rhombohedral Cd₄BeS₄Se in R3m, No. 160
functional: HSE06 hybrid DFT
computed band gap: 1.9 eV

triclinic CaMnBr₅Cl in P1, No. 1
functional: GW (G0W0@r2SCAN)
computed band gap: 2.3 eV

trigonal Ba₂SH₂ in P3̄m1, No. 164
functional: DFT-LDA
computed band gap: 1.7 eV

hexagonal CaCdAsH in P6₃mc, No. 186, constrained to the CaCdPH lattice
functional: evGW0@PBEsol
computed band gap: 2.1 eV

TiNb2Si6 in C222
functional: r2SCAN+SOC
computed band gap: 0.0 eV

CSi7 in P-4m2
functional: LAK
computed band gap: 0.3 eV

hexagonal BaCaSe₂ in P6₃/mmc, No. 194
functional: DFT (PBEsol)
computed band gap: 1.6 eV

rhombohedral platinum disulfide (PtS₂) in R3̄m, No. 166, (0001)-plane biaxial strain: -1.2%
functional: r2SCAN+D3(BJ)
computed band gap: 1.0 eV
experiment: unstrained PtS2 (P-3m1): band gap 0.7 eV (powder, quoted from Hulliger)

Sn3Si2Ge in Imm2
functional: PBE0-1/3
computed band gap: 1.8 eV

hexagonal Al₄SiC₄ in P6₃mc, No. 186, uniaxially strained by +3% along [11̄00]
functional: AM05
computed band gap: 0.8 eV
experiment: unstrained Al4SiC4 (hexagonal wurtzite-type Al4SiC4, P63mc): band gap 2.5 eV (phase modulated spectroscopic ellipsometry)

monoclinic Y₂CoSn₃ in Cm, No. 8
functional: DFT (PBEsol)
computed band gap: 0.0 eV

cubic MgTiRuIr in F4̄3m, No. 216, +2% biaxial strain in (111), no Poisson relaxation
functional: DFT-LDA
computed band gap: 0.0 eV

Nb4N5 in I4/m, +1.6% biaxial strain in the (001) plane, other dimensions held
functional: HSEsol
computed band gap: 0.0 eV

cubic Sr₆SnSiO₂ in Fm3̄m, No. 225
functional: HSE06 hybrid DFT
computed band gap: 0.2 eV

orthorhombic RuAgO₃ in Pmmm, No. 47
functional: HSE06 hybrid DFT
computed band gap: 0.0 eV

rhombohedral Ga₃Al₄N₇ in R3m, No. 160
functional: HSE06 hybrid DFT
computed band gap: 4.0 eV